Crystal & Space group & Case & experiment & Functional & Remark & Result \\
\hline
half-Heusler CuMgSb & - & neutral copper self-interstitial, cell size N_atoms = 24 & - & LDA & - & density of states within about 0.4 eV of the Fermi level 0.183 states/eV per atom \\
ClIOPb2 & C2/m & - & - & optB86b-vdW & - & calculated widest gap near the Fermi level 1.913 eV; calculated gap between filled and empty levels 1.913 eV \\
Rh & Fm-3m & - & a = 3.8 Å (fcc) & PBEsol & - & lattice constant a 3.780 Å \\
LiNbO3-type magnesium titanate & R3c & tungsten at the magnesium position, 1 in every 8 substituted & - & TM & doubtful: it includes the strain energy of another functional's geometry & substitution energy 5.25 eV \\
Pt3Ti2Zn & C2/m & - & - & PBEsol & without LO-TO splitting & highest zone-center phonon 278 cm⁻¹ \\
chalcopyrite magnesium silicon phosphide & - & - & a = 5.72, c = 10.11 Å & HSE06 & - & lattice constant a 5.720 Å; lattice constant c 10.17 Å \\
Ca2O3Y & C2/m & - & - & r²SCAN-L & - & density of states within about 0.4 eV of the Fermi level 0.191 states/eV per atom \\
P4N6O & Pnnm & (010) surface, 10.3 Å film & - & HSE06 & - & calculated band gap 3.73 eV \\
AlBaPdSi2 & I-4m2 & rubidium at the barium position, 1 in every 5 substituted & - & r2SCAN & - & density of states within about 0.4 eV of the Fermi level 0.281 states/eV per atom \\
Ba2AlSiP & P21/m & (010) surface, 17.3 Å film & - & r2SCAN & - & surface energy 0.76 J/m² \\
BeCd4Te5 (100) surface & Imm2 & 6.7 Å thick film & - & HSE06 & - & mean distance to the nearest neighbour 2.643 Å; distance between the film's outermost nuclei 5.027 Å; shortest distance between two atoms 2.372 Å \\
Hf2Se4Te2Ti & - & neutral tellurium vacancy (next to 1 Hf and 2 Ti) in a sheet, cell size N_atoms = 27 & - & r2SCAN & - & height between the outermost atoms 3.498 Å; mean outward shift of the defect site's first shell of neighbours 0.335 Å; largest shift of a host atom 0.375 Å \\